compound	symmetry	system	observed	method	remark	result
MgZnAl4O8	F-43m	neutral O interstitial, 28-atom cell	-	DFT (PBE)	-	theoretical max. energy gap near EF 3.782 eV; theoretical energy gap between occupied and unoccupied states 3.782 eV
corderoite (Hg3S2Cl2)	I2_13, cubic	As(S) defect, 1 in every 8 substituted	-	HSE06 hybrid DFT	-	theoretical energy gap between occupied and unoccupied states 1.352 eV; total spin moment per cell 1 μ_B; max. atomic spin moment ms 0.322 μ_B
MgCd2O3 (10-10) surface	P-3m1, trigonal	8.4 Å thick film	-	DFT (PBE)	-	work function φ 5.1 eV
CrB	Cmcm	(001) surface, 8.7 Å film	-	PET-OMat-S (machine-learned potential)	-	E_surf 3.9 J/m²
InGaSe3 (11-20) surface	R3c, rhombohedral	6.8 Å thick film	-	DFT (PBE)	-	E_surf 0.1 J/m²
SiGe	P3m1	-	-	PET-MAD-S 1.6 (machine-learned potential)	-	formation energy from the elements 0.0 eV/atom
InTe	R3m	sheet, 2 layers	InTe (P63/mmc): band gap = 2.1 eV (film, 1 layer, scanning tunnelling spectroscopy)	DFT-LDA	-	theoretical band gap Eg 1.0 eV
PtPb	P63/mmc	(11-20) surface, 8.6 Å film	-	DFT (PBEsol)	-	average nearest-neighbour interatomic distance 2.739 angstrom; film thickness t from the outermost nuclear positions 6.745 angstrom; minimum nearest-neighbour distance 2.720 angstrom
MnN2O6	Pa-3, cubic	Cr(Mn) defect, 1 in every 4 substituted	-	DFT (PBEsol)	doubtful	ΔE_sub 0.1 eV
Mn2ZnAl	P4/mmm	(110) surface, 5.7 Å film	-	MACE-MPA-0 (machine-learned potential)	-	E_surf 1.7 J/m²
Sc4O3Se2S	C2	(100) surface, 8.8 Å film	-	MACE-MPA-0 (machine-learned potential)	doubtful: the cells may differ in a second way, such as a distortion that only some of them made, so their differences needn't come from the stated change	E_surf 0.1 J/m²
ordered ZrGe0.5Si1.5N4	R3m, rhombohedral	-	-	PET-MAD-S 1.6 (machine-learned potential)	-	formation energy from the elements -0.9 eV/atom
TiTaC2	R-3m	(10-10) surface, 4.5 Å film	-	DFT (PBEsol)	-	E_surf 4.4 J/m²
zinc-blende silicon carbide (110) surface	-	film thickness: 4.6 Å, termination: H	bulk SiC (3C, F-43m): band gap = 2.39 eV (298 K)	PBE+D3(BJ)	-	theoretical band gap Eg 2.7 eV
NbP	I41md	(110) surface, 4.7 Å film	-	DFT (PBE)	doubtful: it includes the strain energy of another functional's geometry	E_surf 2.0 J/m²
Ta4Nb2CN5	Pm	-	-	DFT (PBEsol)	-	cell volume per atom 11 Å³ per atom
rhombohedral KNbO3	R3m	neutral Nb vacancy, 35-atom cell, from the pure elements	-	DFT (PBE)	-	defect formation energy 16.3 eV
HfZrSiGeO8	I-4m2	-	-	r2SCAN+rVV10	doubtful: it includes the strain energy of another functional's geometry	ΔH_mix relative to HfZrSi2O8 (I-4m2) and HfZrGe2O8 (I-4m2) 8.323 meV atom⁻¹
Hf3TaNb2C6	P-3m1, trigonal	neutral V(Hf) defect (site 1 of 2), 36-atom supercell	-	DFT (PBE)	-	average outward movement of the atoms coordinating the defect site 0.069 angstrom; maximum host-atom displacement 0.069 angstrom
ZrSiC2	R3m, rhombohedral	-	-	GLLB-SC	-	theoretical band gap Eg 2.1 eV
ZrPtS2Se2	Pm	-	-	MACE-MPA-0+D3(BJ) (machine-learned potential)	-	formation energy from the elements -0.9 eV/atom
Zr2Sn2S3Se5	P1	-	-	DFT-LDA	-	theoretical max. energy gap near EF 0.232 eV; theoretical energy gap between occupied and unoccupied states 0.232 eV
ordered Hf0.5Zr0.5Se3	-	2D form	-	r2SCAN meta-GGA	-	highest zone-center phonon frequency of the computed cell 307.5 cm-1; alloy formation energy referenced to the corresponding ZrSe3 and HfSe3 sheets 0.332 meV atom⁻¹
beta-gallium oxide (100) surface	C2/m, monoclinic	12.1 Å thick film	bulk Ga2O3 (β, C2/m): optical gap = 4.7 eV (single crystal, (100) face, UV transmission)	HSE06@PBE	-	theoretical band gap Eg 3.7 eV
scandium (111) surface	Fm-3m, cubic	8.1 Å thick film	Sc (hcp, P63/mmc): work function = 3.5 eV	DFT-LDA	-	work function φ 3.1 eV
Mg2CdZn3O6	R3, rhombohedral	-	-	r2SCAN meta-GGA	-	formation energy from the elements -2.0 eV/atom
beta-HgS	F-43m	(110) surface, 8.3 Å film	-	r2SCAN meta-GGA	-	electron affinity χ 4.8 eV
Si3C	R3m, rhombohedral	-	-	MACE-MPA-0 (machine-learned potential)	-	formation energy from the elements 0.2 eV/atom
TiNb4CN4	C2/m, monoclinic	-	-	DFT (PBE)	-	N(E) within ~0.4 eV of EF 0.420 states/eV per atom
CuIn2	C2/m, monoclinic	-	-	DFT (PBEsol)	-	cell volume per atom 20 Å³ per atom
GeTe3S	Cm, monoclinic	2D form, 1 monolayer	-	DFT-LDA	-	N(E) within ~0.2 eV of EF 0.307 states/eV per atom
bismuth oxyselenide (101) surface	I4/mmm, tetragonal	7.4 Å thick film	-	PBE+D3(BJ)	-	electron affinity χ 2.9 eV